First-principles data

1. AgF₅K₂ (space group P4/mmm): LDA (remark: doubtful: it includes the strain energy of another functional's geometry) formation energy -2.16 eV per atom
2. C₃Cd₂ (space group C2/m): HSE06 calculated band gap 1.02 eV
3. GeIr (space group P6₃/mmc): WC mean atomic volume 16.1 Å³/atom [observed: GeIr (Pnma): volume = 15.37 Å³/atom (diffraction)]
4. SrY2S4 (space group P2/m): PET-MAD-S 1.6+D3(BJ) (machine-learned potential) mean atomic volume 26.7 Å³/atom
5. Co₂PtTi (space group P4/mmm): LDA magnetization M 0.00 μB per atom
6. CaMgN₃P (space group Cm), superlattice with a 2 + 2 repeat: r²SCAN formation energy -1.16 eV per atom
7. AgFeY₂ (space group P4/mmm): PBEsol mean atomic volume 20.2 Å³/atom
8. Sc3BiSbTe (space group P2/c), 2 + 2 superlattice: PET-OMAD-S (machine-learned potential) compression modulus 71 GPa
9. Hf2Ir3Ni3 (space group Pmmm): PBEsol D(E) averaged from about 0.4 eV below to about 0.4 eV above EF 0.776 states/eV per atom
10. TiTaCN (space group C2/m): r²SCAN theoretical density 10.19 g/cm3, average nearest-neighbor distance ⟨dNN⟩ 2.163 angstrom, unit-cell parameter a 10.19 angstrom, b-axis lattice constant 3.082 angstrom, unit-cell edge length c 5.369 angstrom, angle β between the conventional lattice vectors a and c 100.1 degrees
11. EuO₂Rb (space group R-3m): MACE-MPA-0 (machine-learned potential) formation energy -2.33 eV per atom
12. Cu₄MgPd₆Zn (space group P-3m1), superlattice with a 1 + 1 repeat: MS-B86bl D(E) averaged from about 0.4 eV below to about 0.4 eV above EF 0.285 states/eV per atom
13. zirconium titanate (space group Pmn2₁), superlattice with a 2 + 2 repeat: HSE06 average bond length from Zr to its 6 closest atoms 2.082 angstrom
14. L12 PbPt₃ (space group Pm-3m): AM05 D(E) averaged from about 0.4 eV below to about 0.4 eV above EF 0.357 states/eV per atom
15. θ-tantalum nitride: rMS-RPBEl D(E) averaged from about 0.4 eV below to about 0.4 eV above EF 0.050 states/eV per atom
16. GeSiTiZr (space group Pmmm), superlattice with a 1 + 1 repeat: LDA D(E) averaged from about 0.4 eV below to about 0.4 eV above EF 0.573 states/eV per atom